First-principles data

r2SCAN predicts that YRu2SiC in Cmcm has an atomic volume of 14.9 A^3/atom. r2SCAN gives monoclinic EuO(OH) (remark: the magnetic order is undecided) a magnetic moment per atom of 1.50 μ_B/atom. G0W0@r2SCAN gives tetragonal ZnSb2O6 in P4_2/mnm, #136 (start: r²SCAN) a minimum direct gap from r²SCAN-based G₀W₀ of 3.31 eV and a difference between the direct and fundamental band gaps (G0W0 from r2SCAN) of 0.00 eV. When it is measured, the band gap is 3.31 eV (single crystal, 295 K, UV-vis absorption edge). r2SCAN predicts that orthorhombic NdNiPbSn in Cmcm, #63 has an atomic volume of 23.8 A^3/atom. PBEsol predicts that defect configuration 658460 of monolayer WSe2, formed by introducing 2 oxygen and 1 hydrogen atoms and removing 1 selenium has an E − E_start of -1.90 eV. r2SCAN gives monoclinic ScOF in P2_1/c, #14 an E_f of -4.09 eV/atom. HSE06 predicts that calcite LuBO3 in R-3c, #167 has a calculated VBM–CBM gap of 6.95 eV. the study of doping limits (r2SCAN+rVV10, against HSE06's band edges) gives rhombohedral CsLuS2 in R-3m, #166 a p-type doping limit relative to the valence band maximum of -0.36 eV and an n-type Fermi-level limit below E_C of -0.79 eV. r2SCAN predicts that monoclinic Mg2Pt2BiSb in P2_1/m, #11 has an atomic volume of 21.2 A^3/atom. PBEsol gives InAs on −1%-strained AlGaSb2 (cation first) a magnitude of the lattice strain in the barrier layer of 0.219 %. HSE06+D3 predicts that hexagonal CsSb4O6I in P6/mmm, #191 has a calculated VBM–CBM gap of 3.22 eV. r2SCAN gives the (01-12) facet of rhombohedral Cu2Al3Ge in R3m, #160 a surface energy per unit area of 1.15 J/m^2.